formula, symmetry, case, theory, result, experimental value
Y2S3, No. 62, -, r²SCAN, formation energy -2.39 eV per atom, Y2S3 (P21/m): formation enthalpy = -1180 kJ/mol (298 K)
YCoSn, No. 62, -, r²SCAN, formation energy -0.50 eV per atom, -
Fe3Si2O8, No. 14, -, HSE06, volume 11.0 Å³ per atom, -
PbMn2O6, No. 162, -, derived from the RPA on the spins' coupling (on r²SCAN+U's orbitals), lead of the best antiparallel order over parallel spins by the RPA 9 meV per magnetic atom, -
MnFeGa2, No. 123, (101) surface, r²SCAN, surface energy 1.38 J/m², -
akimotoite (MgSiO3), R-3, -, the RPA on formation and cohesion (on r²SCAN's orbitals), formation energy by the RPA -3.04 eV per atom; cohesive energy by the RPA 5.68 eV per atom, "formation enthalpy = -1486.6 kJ/mol (ilmenite, 298 K)"
Bi6Zn2Ru8O27, No. 5, (110) surface, r²SCAN, surface energy 0.97 J/m², -
full-Heusler Co2FeSi, -, -, OFR2, formation energy -0.38 eV per atom, "formation enthalpy = -154 kJ/mol (powder, 298 K, high-temperature direct synthesis calorimetry)"